monoclinic Sn2CO6 (space group #5) was studied in DFT-PBE, where its E_form equals -1.2 eV/atom. Within SevenNet-l3i5 (machine-learned potential), tetragonal Ta2PtCu (space group #123) is found to have a volume of 16 Å³ per atom. Within DFT (LDA), rock-salt ScSe (space group Fm-3m) is found to have an elastic constant C44 of 27.23 GPa, a ν_VRH of 0.286, an isotropic aggregate VP of 5.535 km/s, a polycrystalline shear wave velocity of 3.030 km/s and a θD from elastic constants of 376.5 K. tetragonal Cd4SeTe3 (space group #123) was studied in DFT-PBEsol, where its E_form equals -0.3 eV/atom. Ta2HfNbV2C4 (space group Pm) was studied in AM05, where its density of states N(E) averaged over approximately EF ± 0.2 eV equals 0.269 states/eV per atom. cubic HfSiO4 (space group #216) was studied in DFT-PBE (remark: without LO-TO splitting), where its top zone-centre optical mode equals 1055 cm-1. Experimentally, HfSiO4 (I41/amd) has a highest zone-centre phonon of 1022 cm⁻¹ (powder, Raman spectroscopy). Within MACE-MPA-0 (machine-learned potential), rhombohedral ZrSi6C4Ge3 (space group #160) (remark: without LO-TO splitting) is found to have a top zone-centre optical mode of 803 cm-1. rhombohedral AsSbSTe2 (space group #160) (pressurized to 4 GPa) was studied in PBE+D3(BJ), where its lattice constant a equals 3.943 Å, its unit-cell parameter c equals 27.39 Å, its density ρ equals 6.538 g/cc, its average nearest-neighbor distance equals 2.785 Å, its min. Sb–1NN distance equals 2.796 Å and its d_max from Sb to its first coordination shell equals 2.925 Å. Within PET-OMat-S (machine-learned potential), L10 NiFe (+1.5% axial strain in the [001] direction) is found to have a volume of 11 Å³ per atom. When unstrained NiFe (P4/mmm) is measured, the volume is 11.49 Å³/atom (diffraction). tetragonal Fe2Ni (space group #139) (starting from the I4/mmm structure) was studied in WC, where its net spin moment equals 1.9 μB/atom. trigonal In3P2As (space group #156) was studied in HSE06@PBE, where its calculated lowest direct band-gap energy E_dir equals 0.872 eV. Within DFT-PBEsol, rhombohedral CsCd4P3 (space group #166) (remark: without LO-TO splitting) is found to have a top zone-centre optical mode of 271 cm-1. cubic TiO2 (space group #227) ((001) biaxial strain, ε = -2.4%) was studied in LAK, where its volume equals 25 Å³ per atom. Measurements on unstrained TiO2 (P42/mnm) find a volume of 10.39 Å³/atom (300 K, diffraction). trigonal In2CrO6 (space group #162) was studied in DFT-PBEsol, where its volume equals 11 Å³ per atom. rhombohedral CdMn4S5 (space group #166) (under biaxial strain of +1.5% in the (0001) plane, other dimensions fixed) was studied in DFT-PBEsol, where its average nearest-neighbor distance equals 2.527 Å, its min. Mn–1NN distance equals 2.493 Å and its d_max from Mn to its first coordination shell equals 2.528 Å. Within PET-OMAD-S (machine-learned potential), In3GaAsSb3 (space group Pmm2) is found to have a K0 of 44 GPa.